DFT results

According to PET-OMAD-S (machine-learned potential), NbTa2Ti3C6 (P2/m) has a bulk modulus of 260 GPa.
At the DFT (PBE) level, a neutral Pb vacancy defect in rock-salt lead telluride (supercell of 32 atoms) shows an average outward displacement of the defect's nearest neighbors of 0.027 Å and a greatest distance moved by any host atom of 0.042 Å.
At the WC level, Se-site Cl (next to 1 Pt and 2 Zr) in a sheet of PtZrS2Se2 (x_Cl = 25%) (remark: doubtful) shows a vacuum work function of 5.82 eV.
According to DFT (PBE), SnKCsCl6 (F-43m) has a me* of 0.51 m₀.
At the BLYP level, a (010) slab of tantalum pentoxide (Ta2O5) (Cmmm) (film thickness 13.0 Å) shows a theoretical minimum direct band gap of 1.969 eV. When bulk Ta2O5 (Amm2) is measured, the band gap is 4.0 eV (powder, diffuse reflectance).
According to DFT (PBEsol), K-site Cs in ordered K0.5Na0.5MgF3 (P4/mmm) (substituted fraction x = 1/4) has an a-axis lattice constant of 3.977 Å, a c of 7.948 Å, a mean dopant-site bond length (CN = 12) of 2.913 Å and a ΔV_atom/V_atom of 2.010 %.
According to rVV10, W2Mo2S7Te (P1) has an a-axis lattice constant of 3.258 Å, a b of 5.623 Å and a c of 13.25 Å.
According to DFT (PBEsol), orthorhombic platinum monogermanide has an a-axis lattice constant of 5.742 Å, a b of 3.696 Å, a c of 6.099 Å, a mass density of 13.74 g/cm³, a nearest-neighbor distance averaged over all atoms of 2.488 Å and a shortest interatomic contact of 2.488 Å. In the lab, it shows a = 5.719, b = 3.697, c = 6.084 Å (diffraction, on the paper's own axes).
At the DFT (PBE) level, a (100) slab of ordered Sc0.8In0.2N (I4/m) (film thickness 7.2 Å) shows a nearest-neighbor distance averaged over all atoms of 2.119 Å, a distance between the top and bottom atomic planes of the slab of 6.933 Å and a shortest interatomic contact of 2.028 Å.
At the DFT (PBEsol) level, a (110) slab of cubic gallium nitride (film thickness 9.7 Å) (remark: doubtful: it includes the strain energy of another functional's geometry) shows a surface energy of 1.87 J m⁻².
At the HSE06@PBE level, a (0001) slab of alpha-alumina (R-3c) (film thickness 6.5 Å) shows a theoretical energy band gap of 6.85 eV. As measured, bulk Al2O3 (sapphire, R-3c) has a band gap of 9.0 eV (300 K).
At the DFT-LDA level, a (11-20) slab of PbSiGe2 (P3m1) (film thickness 6.3 Å) shows a surface energy of 0.90 J m⁻².
At the DFT (PBE) level, Sc3Hf2ZrFeTe2 (Amm2) shows a mean density of states in a window of roughly ±0.4 eV centred on EF of 0.977 states/eV per atom, a spin polarization near the Fermi level of -2.57 % and an energy of mixing ΔE_mix (reference states: Sc3Zr3FeTe2 and Sc3Hf3FeTe2, both in space group Amm2) of -15.31 meV atom⁻¹.
At the DFT-LDA level, S-site Se (site 3 of 6) in SnW2S6 (P3m1) (substituted fraction x = 1/24) shows a mean density of states in a window of roughly ±0.4 eV centred on EF of 0.111 states/eV per atom.
According to DFT-LDA, Sb substituting for S (site 1 of 4) in TaW3S8 (P-6m2) (4.17% Sb) (remark: doubtful) has a mean density of states in a window of roughly ±0.4 eV centred on EF of 0.290 states/eV per atom.
According to DFT (PBE), C substituting for N in Ca2InN (Cmcm) (12.5% C) has an a-axis lattice constant of 3.538 Å, a b of 20.41 Å, a c of 5.026 Å, a mean dopant-site bond length (CN = 6) of 2.523 Å and a ΔV_atom/V_atom of 1.027 %.
At the DFT (PBE) level, a (010) film of SiO2 (about 9 Å thick, with S for the outermost O) shows a nearest-neighbor distance averaged over all atoms of 1.629 Å, a geometric thickness (center to center of the outermost atoms) of 8.663 Å and a nearest-neighbour separation between a substitutional atom and the host film of 1.974 Å.
At the DFT-LDA level, IrCoW3Mo3 (R3) (remark: doubtful: it includes the strain energy of another functional's geometry) shows an energy of mixing ΔE_mix (reference states: Mo6CoIr and W6CoIr, both in space group Pm-3) of -4.766 meV atom⁻¹.
At the SevenNet-l3i5 (machine-learned potential) level, zircon-type ZrSiO4 shows a formation energy from the elements of -3.09 eV per atom. Measurements on ZrSiO4 (I41/amd) find a formation enthalpy of -2024 kJ/mol (298 K, NIST-JANAF thermochemical tables).
According to DFT (PBE), a (100) slab of CrCS (Pmn21) (film thickness 5.8 Å) (remark: doubtful) has a mean density of states in a window of roughly ±0.2 eV centred on EF of 0.723 states/eV per atom.
At the WC level, a (001) slab of cobalt (Co) (Fm-3m) (film thickness 14.1 Å) shows a mean density of states in a window of roughly ±0.2 eV centred on EF of 1.197 states/eV per atom, a spin polarization near the Fermi level of -74.50 % and a max. atomic spin moment ms of 1.867 Bohr magnetons.
According to DFT (PBE), In3Sb2P (I-4m2) has a mass density of 5.189 g/cm³, a nearest-neighbor distance averaged over all atoms of 2.751 Å, an a-axis lattice constant of 4.562 Å, a c of 19.03 Å, a mean interatomic distance between antimony and its 4 nearest neighbouring atoms of 2.841 Å and a mean interatomic distance between phosphorus and its 4 nearest neighbouring atoms of 2.662 Å.
According to DFT (PBE), Mg-site La in ZnCdMgO3 (P3m1) (substituted fraction x = 1/4) has a theoretical widest band gap in the vicinity of the Fermi level of 0.619 eV and a theoretical gap between the highest occupied and lowest unoccupied levels of 0.000 eV.
At the DFT (PBE) level, a neutral P vacancy defect in ordered Ga0.5Al0.5P (P-4m2) (supercell of 32 atoms) shows an average outward displacement of the defect's nearest neighbors of -0.182 Å and a greatest distance moved by any host atom of 0.249 Å.